Simulation summary

ordered Ge₀.₂₅Si₀.₇₅C [P3m1] (-1.5% biaxial strain in the (0001) plane) was studied in GFN1-xTB (tight binding), where its ΔE vs. the undeformed cell equals 7.808 meV per atom and its direction-averaged in-plane stress σ_ip (positive for tension) equals -7.388 GPa.

Within DFT (PBE), Pb₂HfZrO₆ [P4/mmm] is found to have an atomic volume of 14.5 Å³/atom.

Within WC, Li6NBi [P-6m2] is found to have a calculated energy band gap of 0.00 eV.

Within DFT (PBE), pre-perovskite PbTiO₃ (+2% uniaxial strain along [110]) is found to have a length of lattice vector c of 3.782 Å, a mass density of 6.501 g/cm^3, a mean NN distance of 1.932 Å, a d_min(Pb–first shell) of 2.259 Å, a longest Pb bond length in the first coordination shell of 2.635 Å and an avg. transverse strain ε_T of -0.293 %. Measurements on unstrained PbTiO3 (I4/m) find a = 12.385, c = 3.82 Å (293 K, synchrotron powder diffraction). Measurements on unstrained PbTiO3 (P4mm) find a density of 7.9 g/cm³ (single crystal).

Within DFT (PBEsol), BiSb [Fm-3m] (remark: doubtful) is found to have a D(E) averaged from about 0.2 eV below to about 0.2 eV above E_F of 0.180 states/eV per atom and an average v_F of 6.903 10⁵ m/s.

Within DFT (PBE), NiCu [Cmmm] (remark: doubtful: the k-mesh, or the interpolation on it, may be too coarse) is found to have a D(E) averaged from about 0.2 eV below to about 0.2 eV above E_F of 0.847 states/eV per atom and an average v_F of 3.387 10⁵ m/s.

Within PET-OMat-S (machine-learned potential), VNiSi4 [R-3m] is found to have an elastic stiffness constant C44 of 94.88 GPa.

tetragonal GeS2 [I-42d] was studied in PBEsol+D3(BJ) (remark: doubtful: it relaxed to a cell whose proportions differ from the given one's by over 8%), where its calculated lowest direct bandgap equals 2.238 eV.

Within SevenNet-l3i5 (machine-learned potential), YSc4InN6 [C2] is found to have a shear modulus (VRH average) of 108.7 GPa and a VRH Young's modulus of 271.3 GPa.

Within DFT (r2SCAN), GaAl2As3 [Imm2] (remark: without LO-TO splitting) is found to have a highest phonon wavenumber at q = 0 (without LO–TO splitting) of 361 cm^-1.

HfTa₂MoC₄ [R3m] was studied in rVV10 (remark: doubtful: it includes the strain energy of another functional's geometry), where its heat of formation equals -0.49 eV/atom.

ScBP₂ [P-3m1] (-0.75% uniaxial strain along [0001]) was studied in DFT (r2SCAN), where its calculated energy band gap equals 0.00 eV.

Within PBE+U, Gd2Pd2Cd [P4/mbm] is found to have an atomic volume of 23.1 Å³/atom.

Fe₂CoGa [P4/mmm] was studied in DFT (PBE), where its min. optical phonon freq. at Γ (imag. as negative) equals 160.3 cm^-1.

SnGe₂Si₃N₈ [Pm] was studied in DFT (PBEsol) (remark: doubtful), where its hole effective mass (harmonic mean over directions) equals 2.005 m_0.

SrTiO₃ [Amm2] (on the lattice of BaTiO3) was studied in hybrid DFT (HSE06), where its calculated lowest direct bandgap equals 4.632 eV. Experimentally, unstrained SrTiO3 (cubic perovskite, Pm-3m) has a smallest direct gap of 3.77 eV (single crystal, 300 K, spectroscopic ellipsometry).